Calculations on TiMoTe₄ (P-6m2) with r2SCAN meta-GGA (remark: doubtful: it includes the strain energy of another functional's geometry) yield an E_form of -0.5 eV atom⁻¹.
With MACE-MPA-0 (machine-learned potential), we obtain for AsGaY2N4 (Pm) an E_form of -0.8 eV atom⁻¹.
With MACE-MPA-0+D3(BJ) (machine-learned potential), we obtain for ordered Hf₀.₅Zr₀.₅O₂ (Cmmm) an E_form of -3.6 eV atom⁻¹.
Calculations on HgAg₂ (P6/mmm) with r2SCAN meta-GGA yield an E_form of 0.1 eV atom⁻¹.
Calculations on ZnBa₂B₆O₁₂ (R-3) with vdW-DF2 (remark: doubtful: it includes the strain energy of another functional's geometry) yield an E_form of -2.9 eV atom⁻¹.
With PET-OMat-S+D3(BJ) (machine-learned potential), we obtain for ordered In₀.₅Al₀.₅N (P3m1) an E_form of -0.7 eV atom⁻¹.
With DFT (PBEsol), we obtain for Pb2SnTiO6 (Amm2) an E_form of -1.9 eV atom⁻¹.
Calculations on Cd3Zn3STe5 (P3m1) with PBEsol+D3(BJ) yield an E_form of -0.2 eV atom⁻¹.
With r2SCAN meta-GGA, we obtain for GePb8C (Imm2) (remark: doubtful: it includes the strain energy of another functional's geometry) an E_form of 0.6 eV atom⁻¹.
With DFT (PBEsol), we obtain for ordered Hg₀.₂₅Zn₀.₇₅Te (P3m1) (remark: doubtful: it includes the strain energy of another functional's geometry) an E_form of -0.3 eV atom⁻¹.
Calculations on HfSiN₂O (Cm) with DFT (PBEsol) yield an E_form of -1.8 eV atom⁻¹.
Calculations on In₈Te₃Se₃S₂ (P3m1) with MACE-MPA-0+D3(BJ) (machine-learned potential) yield an E_form of -0.4 eV atom⁻¹.
Calculations on strontium cerate (SrCeO₃) (P3m1) with r2SCAN meta-GGA yield an E_form of -3.4 eV atom⁻¹. In experiments on SrCeO3 (Pnma), the formation enthalpy is -1687 kJ/mol (298.15 K, solution calorimetry in HCl + KI).
Calculations on Mn₄HoAs₂ (P4₂/mnm) with DFT (PBE) yield an E_form of -0.4 eV atom⁻¹.
Calculations on Co3Al4 (C2/m) with DFT (PBE) yield an E_form of -0.2 eV atom⁻¹.
With PBE+D3(BJ), we obtain for ZnSnCdO₃ (P4mm) an E_form of -1.1 eV atom⁻¹.
With PET-OMAD-S (machine-learned potential), we obtain for orthorhombic lithium magnesium nitride an E_form of -0.7 eV atom⁻¹.
With r2SCAN meta-GGA, we obtain for BiAgO₂ (C2/c) an E_form of -0.8 eV atom⁻¹.
With MACE-MPA-0 (machine-learned potential), we obtain for V₂Co₃Si₄ (P-3m1) an E_form of -0.3 eV atom⁻¹.
With SCAN, we obtain for BiRuAl2O6 (R3) (remark: doubtful: it includes the strain energy of another functional's geometry) an E_form of -2.1 eV atom⁻¹.
With PET-MAD-S 1.6 (machine-learned potential), we obtain for In2Al3P4As (R3m) an E_form of -0.6 eV atom⁻¹.
Calculations on TiTaNb2N4 (P3m1) with LAK (remark: doubtful: it includes the strain energy of another functional's geometry) yield an E_form of -1.3 eV atom⁻¹.
Calculations on SnSrHf2O6 (Amm2) with DFT (PBE) (remark: doubtful: it includes the strain energy of another functional's geometry) yield an E_form of -2.9 eV atom⁻¹.
Calculations on high quartz (silicon dioxide) with WC yield an E_form of -2.8 eV atom⁻¹. Measurements on SiO2 (phase not stated) find a formation enthalpy of -911 kJ/mol.
With MACE-MPA-0 (machine-learned potential), we obtain for Al₃Ru₂Ni (P-3m1) an E_form of -0.7 eV atom⁻¹.
Calculations on Cd2AsCl (P3m1) with PBE+D3(BJ) yield an E_form of -0.3 eV atom⁻¹.
Calculations on PdIrGe₂ (Pmc2₁) with optB88-vdW yield an E_form of -0.4 eV atom⁻¹.
Calculations on AgLaSeTe (R3m) with r2SCAN+D3(BJ) (remark: doubtful: it includes the strain energy of another functional's geometry) yield an E_form of -1.3 eV atom⁻¹.
Calculations on Y₄Sb₂Se₃ (P-43m) with r2SCAN meta-GGA (remark: doubtful: it includes the strain energy of another functional's geometry) yield an E_form of -1.2 eV atom⁻¹.
With r2SCAN meta-GGA, we obtain for La2Rh2Cd (P4/mbm) an E_form of -0.7 eV atom⁻¹.
Calculations on platinum(IV) sulfide (PtS₂) (P6₃mc) with PBE+D3(BJ) yield an E_form of -0.4 eV atom⁻¹. When PtS2 (P-3m1) is measured, the formation enthalpy is -108.8 kJ/mol.
Calculations on HfFe₂BaO₆ (R3) with DFT (PBE) (remark: doubtful: it includes the strain energy of another functional's geometry) yield an E_form of -2.2 eV atom⁻¹.